First-principles data

[vdW-DF3-opt2] SrGa2Te4 in Cccm: average volume per atom = 32.6 Å^3/atom [measured: volume 32.54 Å³/atom (diffraction)]
[PBEsol] triclinic MgHg₅SeTe₅ in No. 1, Sb_Te (site 2 of 5), 1 out of 15: substitution energy E_sub = 0.91 eV
[r²SCAN] (001)-oriented cubic MnTiF₆ surface in No. 225, 7.9 Å thick film: calculated band gap = 1.96 eV
[HSE06] trigonal ScCuSe₂ in No. 156: unit-cell edge length a = 3.919 Å, c = 6.388 Å, volumetric mass density = 5.206 g cm⁻³, mean NN distance = 2.482 Å, Se–neighbour distance averaged over the 3 closest atoms = 2.518 Å [measured: ScCuSe2 (trigonal, P-3): density 5.39 g/cm³ (X-ray)]
[r²SCAN] (100)-oriented tetragonal BaTiRhP₂ surface in No. 119, 5.9 Å thick film (remark: doubtful: it includes the strain energy of another functional's geometry): E_surf = 1.45 J/m^2
[r²SCAN+SOC] Ni6SnTe2 in I4mm, (100) surface, 5.6 Å film: density of states within about 0.2 eV of the Fermi energy = 0.817 states/eV per atom
[r²SCAN] tetragonal In₂Ga₅Sb₇ in No. 119, Al_Ga (site 2 of 3), 1 out of 10: unit-cell edge length a = 4.424 Å, c = 43.84 Å, average bond length at the dopant site (4 nearest neighbors) = 2.686 Å, relative variation of the volume per atom = 0.153 %
[r²SCAN+rVV10] orthorhombic La₃GaO₆ in No. 36: calculated widest gap in the density of states around E_F = 4.403 eV, calculated gap between the highest occupied and lowest unoccupied levels = 4.403 eV
[HSE06] Zn5Se3Te2 in R3m, (11-20) surface, 4.1 Å film: mean NN distance = 2.444 Å, film thickness (nucleus to nucleus) = 2.826 Å, minimum atomic pair distance r_min = 2.380 Å
[r²SCAN+D3(BJ)] beta-Ag₂HgI₄, V_Hg⁰, 35-site supercell, all Δμ = 0 relative to the elemental phases (remark: doubtful: it includes the strain energy of another functional's geometry): defect formation enthalpy ΔH_f = 2.25 eV
[TPSSh] monoclinic In₄Ga₂As₅Sb in No. 3 (remark: doubtful: the run may have ended in a false, metastable or unconverged electronic or spin state): calculated gap between the highest occupied and lowest unoccupied levels = 0.091 eV
[HSE06] orthorhombic Au₃In in No. 59: density of states within about 0.2 eV of the Fermi energy = 0.262 states/eV per atom
[r²SCAN] Ca2N2S in C2/c, (010) surface, 3.9 Å film: mean NN distance = 1.960 Å, film thickness (nucleus to nucleus) = 2.312 Å, minimum atomic pair distance r_min = 1.238 Å
[HSE06] Zn2SnGeAs4 in I-4: effective mass of electrons = 0.05 m0
[PET-OMAD-S+D3(BJ) (machine-learned potential)] triclinic SrMg₅TeSe₅ in No. 1: E_form = -1.32 eV/atom
[PET-MAD-S 1.6 (machine-learned potential)] tetragonal Nb₂PtSi₂ in No. 127, Si_Pt⁰, 30-site supercell, all Δμ = 0 relative to the elemental phases: defect formation enthalpy ΔH_f = 2.11 eV